DFT results

We ran DFT (PBEsol) on a two-dimensional structure of TaNbSe2S2I4 (uniaxial ΔL/L_0 = +3% along the in-plane direction orthogonal to a shortest lattice vector) and found that its strain energy per atom is 4.208 meV atom⁻¹ and its uniaxial stress (tension positive) is 1.140 N/m. We ran PBE+D3(BJ) on WMo3S8 in P-6m2 (+2% biaxial strain in the (0001) plane) and found that its strain energy per atom is 11.97 meV atom⁻¹ and its average of the two in-plane principal stresses (tension taken as positive) is 5.350 GPa. We ran DFT (PBEsol) on a two-dimensional structure of InBCO and found that its conduction-band effective mass is 0.50 m0. We ran optB88-vdW on a two-dimensional structure of indium monoselenide and found that its ionisation energy is 6.2 eV. When Hg2Zn3S4Se in R3m, rhombohedral is calculated with PET-MAD-S 1.6 (machine-learned potential), the bulk modulus is 63 GPa. We ran DFT (PBE) on CdZnTe2 in P4/mmm, tetragonal and found that its average volume per atom is 27 A^3/atom. We ran PBE+D3(BJ) on tetradymite-type Sb2SeTe2 ((0001) in-plane biaxial strain of +3%, no out-of-plane cell relaxation) and found that its softest optical mode frequency at q = 0 (negative if unstable) is 44.99 cm⁻¹. We ran DFT (PBE) on Sr2MnReBi4 in I-4m2 (remark: doubtful) and found that its magnetic moment is 0.3 Bohr magnetons per atom. We ran DFT (PBEsol) on L12 MnZn3 in Pm-3m (on the lattice of TiZn3) and found that its elastic Debye temperature θ_D is 302.9 K. We ran MACE-MPA-0+D3(BJ) (machine-learned potential) on SrAl2ZrO6 in R32, rhombohedral and found that its average volume per atom is 10 A^3/atom. When B11 TiCu (at 16 gigapascals) is calculated with DFT (r2SCAN), the average volume per atom is 13 A^3/atom. In the lab, TiCu (P4/nmm) at ambient pressure shows a volume of 14.22 Å³/atom (diffraction). We ran DFT (PBEsol) on a two-dimensional structure of BaSn3O4 (remark: doubtful) and found that its ionisation energy is 3.1 eV.